1. NbRu5Si4 (P4/mmm): r2SCAN meta-GGA E_form -0.6 eV per atom
2. Ga3Sc4BN8 (P3m1): PET-OMat-S (machine-learned potential) E_form -0.9 eV per atom
3. Fe4Ni2CdGa (P-4m2): DFT (PBEsol) computed band-gap energy 0.0 eV
4. SnSi4C3Ge2 (Imm2): DFT-LDA E_form 0.2 eV per atom
5. SrO2 (strontium peroxide) (Pnma), +1.5% biaxial (010) strain at constant perpendicular cell length: HSE06 hybrid DFT computed band-gap energy 4.4 eV
6. Sn4Ge4SeSTe6 (P-1), +2.4% biaxial strain in the (001) plane: PET-MAD-S 1.6 (machine-learned potential) strain-induced change in total energy 8.584 meV/atom, average of the two in-plane principal stresses (tension taken as positive) 1.989 GPa
7. C28H14O6 (P21/c), at 2 gigapascals: r2SCAN meta-GGA directionally averaged hole effective mass (harmonic mean) 2.152 m_e
8. YPdAl5 (P4/mmm), [100] axis strained uniaxially by +1%: HSE06 hybrid DFT density of states within about 0.2 eV of the Fermi energy 0.272 states/eV per atom, strain-induced change in total energy 1.161 meV/atom, axial stress under uniaxial loading (tensile positive) 1.880 GPa
9. RuO4 (ruthenium tetroxide) (C2/c), ε_biax = +1% in the (001) plane: r²SCAN+D3(BJ) electron effective mass 2.33 m_e
10. SbGaO2Se (P4mm), -0.75% biaxial strain in the (001) plane: MACE-MPA-0 (machine-learned potential) atomic volume 17 A^3/atom
11. KFeSe2 (C2/c): DFT (PBEsol) atomic volume 26 A^3/atom
12. lacunar spinel Nb4GaS8, at 4 gigapascals: HSE06 hybrid DFT computed band-gap energy 0.0 eV; vs experiment: Nb4GaS8 (cubic lacunar spinel, F-43m) at ambient pressure: band gap 0.13 eV (single crystal, 300 K, infrared reflectivity)